Simulation summary

With HSE06@PBE, we obtain for Al4TeSe2S (P3) (+2% biaxial strain parallel to (0001), zero out-of-plane strain) a calculated band gap of 1.72 eV.
Calculations on rock-salt GaP (Fm-3m) with revPBE yield a V/N of 17.5 Å^3/atom. When GaP (F-43m) is measured, the volume is 20.24 Å³/atom (diffraction).
Calculations on zinc-blende ZnSe (F-43m) (-2% biaxial strain in the (001) plane) with DFT (PBEsol) yield a strain energy per atom of 4.909 meV/atom and an average in-plane normal stress (+ tensile, − compressive) of -1.681 GPa.
Calculations on Pb2BiTaO6 (Amm2) (-0.5% isotropic strain within the (001) plane) with DFT (PBEsol) yield a cell length a of 8.026 Å, a unit-cell edge length b of 6.299 Å, a unit cell dimension c of 6.575 Å, a ρ_calc of 8.995 g/cc, a mean NN distance of 2.066 Å and a shortest Ta–neighbor distance in the first coordination shell of 1.849 Å.
With DFT (PBE), we obtain for rock-salt NbC a ρ_calc of 7.737 g/cc, a mean NN distance of 2.241 Å, a cell length a of 4.483 Å and a ⟨d⟩ from the Nb site to its 6 NNs of 2.241 Å. In the lab, NbC (Fm-3m) shows a density of 7780 kg/m³ (298 K) and a = 4.47 Å (fcc, 298 K).
With DFT (PBE), we obtain for α-Ti3AlC2 a formation energy from the elements of -0.83 eV per atom.
Calculations on YTi4Cu3O12 (Im-3) (+1.6% strain along [111], no Poisson relaxation) with DFT (PBE) yield a mean NN distance of 2.018 Å, a shortest Cu–neighbor distance in the first coordination shell of 2.019 Å and a maximum first-shell bond length around copper of 2.045 Å.
Calculations on La2ScAlSe6 (P4/mmm) with DFT (PBEsol) yield a V/N of 24.4 Å^3/atom.